Calculated properties

Ag2Se4V (P-42m, #111) was studied in r2SCAN+rVV10, where its highest phonon frequency equals 371 cm-1.
Within r2SCAN+U, MnO4Ta (P-1, #2) is found to have a highest phonon frequency of 827 cm-1, a highest longitudinal phonon frequency at gamma of 827 cm-1, a mean phonon frequency of 382 cm-1, a Debye temperature of the mean phonon frequency of 732 K, a widest phonon gap of 9 cm-1 and a zero point energy of 71.0 meV/atom.
Within r2SCAN+U, nickel tantalate (NiTa2O6) (P321, #150) is found to have a highest phonon frequency of 887 cm-1, a mean phonon frequency of 376 cm-1, a Debye temperature of the mean phonon frequency of 721 K, a widest phonon gap of 68 cm-1, a zero point energy of 69.9 meV/atom and an isochoric specific heat at 298 K of 0.326 J/(g K).
TeO3 (C2/m) was studied in r2SCAN+rVV10, where its highest phonon frequency equals 726 cm-1, its highest longitudinal phonon frequency at gamma equals 726 cm-1, its mean phonon frequency equals 425 cm-1, its Debye temperature of the mean phonon frequency equals 815 K, its widest phonon gap equals 106 cm-1 and its zero point energy equals 79.0 meV/atom.
β-hafnium nitride bromide was studied in r2SCAN+rVV10, where its highest phonon frequency equals 722 cm-1, its highest longitudinal phonon frequency at gamma equals 665 cm-1, its mean phonon frequency equals 285 cm-1, its Debye temperature of the mean phonon frequency equals 548 K, its widest phonon gap equals 206 cm-1 and its zero point energy equals 53.1 meV/atom.
Within r²SCAN, GaIr2Nb2Sb (I-42d, #122) is found to have a highest phonon frequency of 263 cm-1, a highest longitudinal phonon frequency at gamma of 263 cm-1, a mean phonon frequency of 172 cm-1, a Debye temperature of the mean phonon frequency of 330 K, a widest phonon gap of 0 cm-1 and a zero point energy of 32.0 meV/atom.
Within r2SCAN+U, O6ScV2Zr (P1, #1) is found to have a highest phonon frequency of 670 cm-1, a highest longitudinal phonon frequency at gamma of 659 cm-1, a mean phonon frequency of 364 cm-1, a Debye temperature of the mean phonon frequency of 699 K, a widest phonon gap of 9 cm-1 and a zero point energy of 67.8 meV/atom.
Within r²SCAN, GaMo4Se4Te4 (F-43m, #216) (remark: has imaginary modes; may be too low, without LO-TO splitting) is found to have a highest phonon frequency of 328 cm-1.
Measurements on WSi2 (I4/mmm) find a Debye temperature of 625 K (single crystal, from elastic constants, from pulse-echo elastic constants at room temperature). alpha-tungsten silicide was studied in r²SCAN, where its highest phonon frequency equals 468 cm-1, its mean phonon frequency equals 281 cm-1, its Debye temperature of the mean phonon frequency equals 539 K, its widest phonon gap equals 45 cm-1, its zero point energy equals 52.2 meV/atom and its isochoric specific heat at 298 K equals 0.265 J/(g K).
CaCuO12P4 (C2/c, #15) was studied in r²SCAN, where its highest phonon frequency equals 1340 cm-1, its highest longitudinal phonon frequency at gamma equals 1338 cm-1, its mean phonon frequency equals 515 cm-1, its Debye temperature of the mean phonon frequency equals 989 K, its widest phonon gap equals 99 cm-1 and its zero point energy equals 95.9 meV/atom.
CoIrO6Zn (P-31c, #163) was studied in r2SCAN+U (remark: may be too low, without LO-TO splitting), where its highest phonon frequency equals 716 cm-1.
HoPS (Pnma, #62) was studied in r²SCAN, where its highest phonon frequency equals 422 cm-1, its mean phonon frequency equals 214 cm-1, its Debye temperature of the mean phonon frequency equals 411 K, its widest phonon gap equals 36 cm-1, its zero point energy equals 39.8 meV/atom and its isochoric specific heat at 298 K equals 0.296 J/(g K).